DFT results

SnPbGe₂ in P4̄m2, No. 115, -1% uniaxial strain along [001]
functional: PET-OMAD-S (machine-learned potential)
mean atomic volume: 30.0 Å³/atom

Ga₂AlN₃ in P3m1, No. 156, P3m1 order with 17% unlike pairs
functional: PET-MAD-S 1.6 (machine-learned potential)
mean atomic volume: 11.1 Å³/atom

SnZnTe₂ in P4mm, No. 99
functional: vdW-DF-cx
mean atomic volume: 30.1 Å³/atom

BaAl₂HfO₆ in P4/mmm, No. 123, at 10 GPa
functional: PBEsol
mean atomic volume: 9.9 Å³/atom

TaVSe₅ in I4mm, No. 107, at 1 GPa
functional: PBEsol
mean atomic volume: 35.3 Å³/atom

SnC in P63mc, started as P63mc (form 1)
functional: PET-MAD-S 1.6 (machine-learned potential)
mean atomic volume: 16.1 Å³/atom

Sr2CdTeS6 in I4/m
functional: PBEsol
mean atomic volume: 24.2 Å³/atom

potassium chloride
functional: PBEsol
mean atomic volume: 30.5 Å³/atom
expt.: volume = 30.94 Å³/atom (diffraction)

MgZnO2 in P3m1, +1.5% biaxial strain in the (11-20) plane
functional: PBEsol+D3
mean atomic volume: 11.9 Å³/atom

InAsO4 in Cmcm
functional: LDA
mean atomic volume: 12.6 Å³/atom

AlAg in C2/m, +0.5% biaxial strain in the (100) plane
functional: PBE+D4
mean atomic volume: 16.4 Å³/atom
expt.: unstrained AlAg (R-3m): volume = 17.18 Å³/atom (diffraction)

Nb₃Mo₃PtAl in Pmm2, No. 25, -1.5% biaxial strain in the (100) plane
functional: PET-MAD-S 1.6 (machine-learned potential)
mean atomic volume: 16.0 Å³/atom

NbRu4MoC6 in P-6m2, +3% uniaxial strain along [0001]
functional: PBEsol
mean atomic volume: 10.1 Å³/atom

Hf2VPtSi4 in Pm
functional: PET-MAD-S 1.6 (machine-learned potential)
mean atomic volume: 15.7 Å³/atom

TaNbO5 in Pmc21, +1.5% uniaxial strain along [010]
functional: PBE
mean atomic volume: 18.0 Å³/atom

γ-gallium selenide in R3m, No. 160
functional: PBE+D3(BJ)
mean atomic volume: 24.4 Å³/atom
expt.: GaSe (P63/mmc): volume = 24.13 Å³/atom (diffraction)

In₂Al₃BN₆ in Cm, No. 8
functional: r2SCAN
mean atomic volume: 11.1 Å³/atom

GaAl2N2P in P21, +3% uniaxial strain along [100]
functional: PET-OMAD-S (machine-learned potential)
mean atomic volume: 13.5 Å³/atom

PbSrNb₂O₆ in P4/mmm, No. 123
functional: PBE
mean atomic volume: 13.5 Å³/atom

Ni₇Ge₂Si₂ in P3m1, No. 156
functional: PET-OMat-S (machine-learned potential)
mean atomic volume: 12.0 Å³/atom

tin dioxide in P4₂/nmc, No. 137
functional: PET-OMAD-S+D3(BJ) (machine-learned potential)
mean atomic volume: 11.2 Å³/atom
expt.: SnO2 (P42/mnm): volume = 11.92 Å³/atom (diffraction)

YbZrWO₆ in P4mm, No. 99
functional: PBEsol
mean atomic volume: 13.5 Å³/atom

MgCd₃ZnTe₅ in Cm, No. 8, -1% biaxial strain in the (001) plane
functional: PBEsol
mean atomic volume: 32.4 Å³/atom

IGZO in R3m, No. 160, -1% uniaxial strain along [11-20]
functional: PET-MAD-S 1.6 (machine-learned potential)
mean atomic volume: 11.6 Å³/atom